## IrSi (P2_1/c, monoclinic), -1.2% biaxial strain in the (001) plane
DFT (PBEsol) results
density of states N(E) averaged over approximately EF ± 0.2 eV: 0.103 states/eV per atom
E_strained − E_unstrained: 5.032 meV/atom
average in-plane stress (tensile positive): -4.937 GPa

## Sn5CdSe6 (C2/m)
r2SCAN meta-GGA results
mean atomic volume: 26.7 Å3/atom

## RaCr2Bi2 (I4/mmm, tetragonal)
r2SCAN meta-GGA results
mean atomic volume: 30.3 Å3/atom

## Ta2TiNb12 (I4/m, tetragonal), -1.5% uniaxial strain along [001]
PET-MAD-S 1.6 (machine-learned potential) results
E_strained − E_unstrained: 0.867 meV/atom
uniaxial stress σ (positive in tension): -1.027 GPa

## AlAsO4 (C2221), -2% biaxial strain in the (001) plane
HSE06 hybrid DFT results
longest O bond length in the first coordination shell: 1.746 Å

## SrNiRuGe2 (I-4m2, tetragonal), +1.6% biaxial strain in the (100) plane
r2SCAN-L results
mean atomic volume: 19.1 Å3/atom

## CO2 (Pbcn, orthorhombic), at 1.5 GPa
rev-vdW-DF2 results
mean atomic volume: 12.9 Å3/atom
observed: CO2 (Pa-3) at ambient pressure: volume = 14.82 Å³/atom (150 K, diffraction)

## ZnNb2Se6 (C2/m, monoclinic)
PBEsol+DMFT results
maximum long-time d-shell magnetic moment in the paramagnetic phase: 0.061 μB
maximum instantaneous local moment of a d shell: 1.671 μB
effective mass enhancement: 1.076